First-principles data

1. Ni₆GaO₈ [Fm-3m, no. 225]: r2SCAN ρ_calc 6.46 g/cc, decomposition energy ΔEd (compound minus competing phases) 79 meV atom⁻¹, cohesive energy of the solid 4.79 eV atom⁻¹, total DOS at the Fermi energy 0.51 per eV per atom
2. CaAu (001) [Pnma, no. 62]: r2SCAN surface energy per unit area 0.8 J/m^2
3. Fe₃Au₂ [I4/mmm, no. 139]: r2SCAN total magnetic moment per atom 1.8 Bohr magnetons per atom
4. BaSrMgWO₆ (110) [F-43m, no. 216]: r2SCAN valence band maximum below the vacuum level 5.9 eV
5. MoBTe₃ [P-3m1, no. 164]: the study of doping limits (r²SCAN+rVV10, against HSE06's band edges) E_pin(p-type) − E_VBM -0.99 eV, upper limit of the Fermi level under n-type doping, measured down from the CBM -0.48 eV
6. Ni₈Cu₃Ga₄Sn₂Ge₂ [P1, no. 1]: r2SCAN total magnetic moment per atom 0.0 Bohr magnetons per atom
7. GaTaO₃ [Pm-3m, no. 221]: HSE06 calculated minimum direct band gap 1.74 eV, ρ_calc 7.84 g/cc
8. BaCaSiO₄ [Pnma, no. 62]: PBEsol ΔSCF, scaled to measurement estimated lowest 4f→5d absorption energy of Ce³⁺ 3.26 eV